When ZrSi (Cmcm) is measured, the volume is 17.49 Å³/atom (diffraction). Within optB88-vdW, β-zirconium monosilicide is found to have a volume of 17.8 Å³/atom.

Within OFR2, Li2MgSiSe4 [I-4] is found to have a volume of 23.2 Å³/atom.

Within PET-MAD-S 1.6 (machine-learned potential), tetragonal La2W4SiGe3C2 [I4mm] ([110] axis strained uniaxially by -0.8%) is found to have a volume of 16.6 Å³/atom.

Within OFR2, tetragonal PtRh [P4/mmm] is found to have a volume of 14.3 Å³/atom.

CoAl2 [Fm-3m] was studied in PET-OMat-S (machine-learned potential), where its volume equals 15.1 Å³/atom.

monoclinic Hf2Zr2GeSi [C2] was studied in HSE06, where its volume equals 19.3 Å³/atom.

rhombohedral Ga3Al4P3As4 [R3m] was studied in PBEsol, where its volume equals 21.7 Å³/atom.

Within EAM (force field), cubic Co3NiAl8 [Pm-3m] is found to have a volume of 14.9 Å³/atom.

Within r2SCAN, In2CoNiSb2 [R3m] (-0.5% biaxial strain in the (10-10) plane) is found to have a volume of 19.5 Å³/atom.

hexagonal Ti4GaC2S [P-6m2] was studied in AM05, where its volume equals 12.7 Å³/atom.

trigonal BaCaAg2As2 [P-3m1] (biaxial ε∥ = -2%, (11-20) plane) was studied in LDA+SOC, where its volume equals 22.4 Å³/atom.

In experiments on unstrained MnNi3 (Pm-3m), the volume is 11.60 Å³/atom (diffraction). L12 MnNi3 (biaxial ε∥ = +0.8%, (001) plane) was studied in r2SCAN, where its volume equals 11.2 Å³/atom.